Formula  Symmetry  Functional  Bulk modulus [GPa]  measured
Sn₂TiSiO₈  Immm, no. 71  PBE  200  -
Mg4Ag3Au  Im-3m  PBE+D4  74  -
Sc₃Al₂N₅  C2/m, no. 12  SevenNet-0+D3(BJ) (machine-learned potential)  271  -
InAlN₂  P3m1, no. 156  PET-OMat-S (machine-learned potential)  148  -
NbMoN₂  P6̄m2, no. 187  PET-OMAD-S (machine-learned potential)  319  -
Sr₃LaSi₈  C222, no. 21  MACE-MPA-0 (machine-learned potential)  63  -
ZrGeSi₄N₈  P1, no. 1  SevenNet-l3i5+D3(BJ) (machine-learned potential)  185  -
Ag4SO  P-43m  BLYP  48  -
NaIn  Pm3̄m, no. 221  LDA  31  -
Zn5S3SeTe  Imm2  Stillinger-Weber (force field)  87  -
Sn3S2Se4  Cm  MACE-MPA-0+D3(BJ) (machine-learned potential)  30  -
cubic perovskite CsCaF3  Pm-3m  SevenNet-l3i5 (machine-learned potential)  45  bulk modulus 50.9 GPa (from measured elastic constants)
TiSnGeSiO8  P1  MACE-MPA-0 (machine-learned potential)  17  -
Nb₃Sb  Pm3̄n, no. 223  r2SCAN  181  -
Sn4Se5S3  Cm  PBE  33  -
Pt₂GeSi  P2₁/m, no. 11  PET-OMat-S (machine-learned potential)  154  -
VMoCo₂Si₂  Pmn2₁, no. 31  PET-OMat-S (machine-learned potential)  219  -
CdHg₄STe₄  Cm, no. 8  Stillinger-Weber (force field)  47  -
Ca₃LaSn₂  P3̄m1, no. 164  PET-MAD-S 1.6 (machine-learned potential)  42  -
Ta₅NbN₃  Cm, no. 8  PET-MAD-S 1.6 (machine-learned potential)  239  -
zinc-blende AlP  F-43m  WC  84  bulk modulus 95 GPa
CdHgZnS₃  P3m1, no. 156  PET-OMat-S (machine-learned potential)  55  -
MgZnO₂  Cmmm, no. 65  PBEsol  121  -
Co  Fm-3m  LDA  271  bulk modulus 187 GPa (fcc)